First-principles data

2H-GaP was studied in BLYP+D3, where its lowest optical phonon frequency at Γ (imaginary shown as negative) equals 81.08 cm⁻¹. CMoN2Nb2 [P3m1] was studied in AM05, where its mean density of states in a window of roughly ±0.2 eV centred on EF equals 0.498 states/eV per atom. HfNi3 [R-3m] was studied in r2SCAN+rVV10, where its formation energy from the elements equals -0.51 eV per atom. As measured, HfNi3 (P63/mmc) has a formation enthalpy of -200 kJ/mol, or -0.52 eV per atom. Within optB88-vdW, body-centered cubic Sr is found to have a volume per atom of 51.5 Å3/atom. In the lab, Sr (Fm-3m) shows a volume of 56.32 Å³/atom (diffraction). CsPbBr2Cl [P4/mmm] (-1% biaxial strain in the (110) plane) was studied in HSE06 hybrid DFT, where its calculated band gap Eg equals 1.80 eV. In experiments on unstrained CsPbBr2Cl (alloy, Pnma), the band gap is 2.59 eV. S4TaW [P-3m1] was studied in r2SCAN meta-GGA, where its mean density of states in a window of roughly ±0.4 eV centred on EF equals 0.304 states/eV per atom. Within GFN1-xTB (tight binding), ordered Si0.5Ge0.5 [Cm] (uniaxial [010] strain of -0.8%) (remark: doubtful: the gap is so narrow that the bands may be inverted) is found to have an electron band mass of 0.33 m_e. Within HSE06@PBE, Cd2Mg2SeTe3 [Fmm2] (+2.4% biaxial strain in (001), no Poisson relaxation) is found to have a calculated band gap Eg of 1.99 eV. Within MACE-MPA-0 (machine-learned potential), Ag3Fe3Sb2 [P4mm] is found to have a volume per atom of 17.2 Å3/atom. Within PBE+U, K2AgCrF6 [Fm-3m] is found to have a lattice parameter along the a axis of 8.696 Å. Within PBE+D3(BJ), ordered In0.75Ga0.25N [P3m1] (remark: doubtful: it includes the strain energy of another functional's geometry) is found to have a formation energy from the elements of -0.04 eV per atom. Within PBE+SOC, Nb is found to have a mean density of states in a window of roughly ±0.2 eV centred on EF of 1.559 states/eV per atom and an average electron speed at the Fermi level of 5.462 10⁵ m/s.